r2SCAN+D3(BJ)-ATM gives Hf3VS2Se6 (Cm) a net magnetization of 0.1 μ_B/atom.

M06-SX predicts that a substitutional vanadium impurity at the chromium site in scheelite-type SrCrO4 (25% V doping) has a calculated largest gap near E_F of 3.007 eV, a calculated HOMO-LUMO gap of 1.144 eV, a total magnetic moment per cell of 1 μ_B and a largest local magnetic moment (spin contribution) of 0.267 μ_B. Experiment gives undoped SrCrO4 (P21/c) a band gap of 2.44 eV (powder, UV-visible diffuse reflectance).